Computed values

compound & symmetry & system & theory & remark & result & lab value \\
\hline
CoFeB & Ima2 & - & BLYP & - & volume 9.4 Å^3/atom & - \\
MoSSe & P-6m2 & -1% biaxial strain in the (0001) plane & GFN1-xTB (tight binding) & doubtful: it relaxed to a cell whose proportions differ from the given one's by over 8% & theoretical E_gap 0.66 eV & MoSSe (Janus 1H monolayer, P3m1): optical gap 1.75 eV (monolayer, 77 K, photoluminescence) \\
HgMn3Te4 & P-3m1 & spins ferromagnetic & LDA & doubtful: it includes the strain energy of another functional's geometry & ΔH_f 0.15 eV/atom & - \\
Ba2ZrSnO6 & P4/mmm & - & rigid-ion Morse (force field) & without LO-TO splitting & highest phonon wavenumber at q = 0 (without LO–TO splitting) 839 cm-1 & - \\
Ti3Mo3Al4 & Amm2 & +2.25% shear strain between [001] and [100] & MACE-MPA-0 (machine-learned potential) & - & strain energy 2.307 meV per atom; τ_shear 2.068 GPa & - \\
ordered Sn0.5Si2.5Ge2C & Cm & +2.4% uniaxial strain along [100] & GGA-PBE & - & N(E) within ~0.4 eV of E_F 0.073 states/eV per atom; strain energy 4.220 meV per atom; uniaxial stress (+ tensile, − compressive) 3.091 GPa & - \\
chromium niobate & I-4m2 & +2% biaxial strain in the (001) plane & r²SCAN & - & maximum local spin moment 2.860 Bohr magnetons; strain energy 11.64 meV per atom; mean biaxial stress (tension positive) 7.907 GPa & - \\
lithium hexafluoroaurate & R-3 & +1.6% biaxial strain in the (0001) plane & HSE06@PBE & - & theoretical E_gap 4.38 eV & - \\
ordered Sn0.5Si0.5C & P3m1 & -3% uniaxial strain along [0001], other dimensions held & PET-MAD-S 1.6+D3(BJ) (machine-learned potential) & - & strain energy 16.35 meV per atom; uniaxial stress (+ tensile, − compressive) -13.70 GPa & - \\
hcp Fe & P63/mmc & - & GGA-PBEsol & - & lowest zone-center optical phonon frequency (negative if imaginary) 246.3 cm-1 & - \\
BaMg2P2 & P-3m1 & - & GGA-PBEsol & - & volume 24.5 Å^3/atom & - \\
W3Ti4MoSi8 & Pm & - & r²SCAN & - & theoretical E_gap 0.00 eV & - \\
LaBC & I4mm & - & r²SCAN & - & volume 19.0 Å^3/atom & - \\
PbSnAs2 & P-6m2 & - & WC & - & average Fermi velocity 7.229 10⁵ m/s & - \\
wurtzite AlAs & P63mc & - & GW (G0W0 from LDA) & - & theoretical E_g (direct) 2.234 eV & AlAs (zincblende, F-43m): smallest direct gap 3.02 eV (300 K) \\
ordered In0.75Ga0.25Se0.75S0.25 & P3m1 & -0.5% biaxial strain in the (0001) plane & HSE06 & - & theoretical E_g (direct) 1.338 eV & - \\
zinc blende Si0.5Ge0.5 & - & - & PET-OMat-S (machine-learned potential) & without LO-TO splitting & highest phonon wavenumber at q = 0 (without LO–TO splitting) 398 cm-1 & Si0.5Ge0.5 (diamond-type random alloy, Fd-3m): highest zone-centre phonon 490 cm⁻¹ (film, 300 K, Raman scattering) \\
InCuGa2O4 & P-6m2 & +1.6% biaxial strain in the (10-10) plane & PBE+U & doubtful & mean biaxial stress (tension positive) 4.585 GPa & - \\
Ta4C5 & I4/m & -2% biaxial strain in the (001) plane & GGA-PBE & - & N(E) within ~0.2 eV of E_F 0.386 states/eV per atom; strain energy 17.98 meV per atom; mean biaxial stress (tension positive) -12.45 GPa & - \\
strontium gallium tantalate & I4/m & +0.5% biaxial strain in the (001) plane & HSE06@PBE & - & theoretical E_gap 5.90 eV & - \\
ScIn2AlO6 & Cm & - & LDA & - & shortest Sc–X distance (X in the first shell) 1.920 Å; distance from scandium to the furthest atom in its first coordination sphere 2.179 Å & - \\
ordered In0.5Ga0.5Te & I222 & -1% biaxial strain in the (010) plane & GGA-PBEsol & - & volume 28.2 Å^3/atom & - \\
YLuO3 & P3m1 & - & GGA-PBE & - & effective mass of electrons 0.46 mₑ & - \\
ordered InP0.25As0.5Sb0.25 & Amm2 & - & GGA-PBE & - & bulk modulus 47 GPa & - \\
tin nitride & I-43d & - & MACE-MPA-0 (machine-learned potential) & - & volume 15.5 Å^3/atom & - \\
CdCl2-type CoCl2 & R-3m & -0.8% uniaxial strain along [11-20] & rVV10 & without LO-TO splitting & highest phonon wavenumber at q = 0 (without LO–TO splitting) 249 cm-1 & - \\
cadmium chloride & R-3m & +3% biaxial strain in the (0001) plane & PBE+D3(BJ) & - & volume 25.9 Å^3/atom & unstrained CdCl2 (R-3m): volume 24.94 Å³/atom (diffraction) \\
Fe2CoAu & P4/mmm & -4.5% biaxial strain in the (110) plane & GGA-PBE & - & volume 12.6 Å^3/atom & - \\
ScAu2CrO4 & P-3m1 & - & r²SCAN & - & theoretical E_gap 1.36 eV & - \\
Sn3Se2Te & I4/mmm & - & GGA-PBE & - & ΔH_f -0.36 eV/atom & - \\
ordered Ta5Ge1.5Si1.5 & Fmm2 & - & LDA & - & N(E) within ~0.4 eV of E_F 0.376 states/eV per atom & - \\
Ge3Si3N8 & R3 & -4.5% biaxial strain in the (0001) plane, other dimensions held & MACE-MPA-0+D3(BJ) (machine-learned potential) & - & strain energy 78.14 meV per atom; mean biaxial stress (tension positive) -27.98 GPa & - \\